Calculated properties

| Compound | Symmetry | Theory | Volume [Å³/atom] | lab value |
|---|---|---|---|---|
| PbLaGaS4 | P21 | r2SCAN meta-GGA | 26.4 | - |
| PtPdCsSe3 | C2/m | r2SCAN+rVV10 | 27.7 | - |
| NaInO2 | R-3m | r2SCAN+rVV10 | 12.2 | - |
| InBa | Pm-3m | r2SCAN meta-GGA | 38.8 | - |
| RbMnBi | P4/nmm | r2SCAN+rVV10 | 32.9 | - |
| scheelite-type KIO4 | - | r2SCAN meta-GGA | 17.2 | volume 17.49 Å³/atom (diffraction) |
| Ba2MgCl6 | C2/m | r2SCAN+rVV10 | 25.8 | - |
| AuCuS | Cmcm | HSE06 hybrid DFT | 19.3 | - |
| BiSrNaF6 | P-3 | r2SCAN meta-GGA | 13.7 | - |
| NiEr2Ge6 | Amm2 | r2SCAN meta-GGA | 18.7 | - |
| IrMo2B2 | P4/mbm | DFT (PBEsol) | 11.1 | IrMo2B2 (Pnnm): volume 11.20 Å³/atom (diffraction) |
| Sn2Tc5ReAs12 | P-42m | r2SCAN+rVV10 | 17.2 | - |
| U2Rb2O7 | P21/c | r2SCAN meta-GGA | 17.9 | volume 17.53 Å³/atom (diffraction) |
| Rh2FeGa | Fm-3m | r2SCAN meta-GGA | 13.4 | - |
| LiMgPt3Zn | P4mm | r2SCAN meta-GGA | 14.1 | - |
| CsGeIBr2 | P31 | r2SCAN+rVV10 | 37.5 | - |
| CoF2 | Fm-3m | HSE06 hybrid DFT | 10.4 | CoF2 (P42/mnm): volume 11.68 Å³/atom (293 K, diffraction) |
| TlPO3 | P-421c | r2SCAN+rVV10 | 15.5 | - |
| Nb3Ba2RbO10 | Cmcm | r2SCAN meta-GGA | 15.5 | - |
| B2 PtTi | Pm-3m | r2SCAN meta-GGA | 15.8 | volume 16.26 Å³/atom (diffraction) |
| PdNiLu2 | Pmma | DFT (PBEsol) | 18.3 | - |
| Lu3Al | Pm-3m | r2SCAN meta-GGA | 24.6 | - |
| Ga2TeS2 | I41md | r2SCAN+rVV10 | 25.4 | - |
| Nb2CO2 | P-3m1 | r2SCAN+rVV10 | 11.7 | - |
| InLa3B | Pm-3m | r2SCAN meta-GGA | 30.6 | - |
| LiC2O2 | I4/m | r2SCAN meta-GGA | 13.9 | - |
| MnK2SbCl | P4/nmm | r2SCAN+rVV10 | 30.3 | - |
| KNaI2O6 | Pc | r2SCAN meta-GGA | 17.0 | - |
| scheelite-type AgTcO4 | I41/a | r2SCAN+rVV10 | 13.1 | volume 13.84 Å³/atom (100 K, diffraction) |
| Hf3AlB4 | P-6m2 | r2SCAN meta-GGA | 12.4 | - |
| Ca2NaN | P-3m1 | DFT-LDA | 24.7 | - |
| MnCoRhGe | F-43m | r2SCAN meta-GGA | 12.8 | - |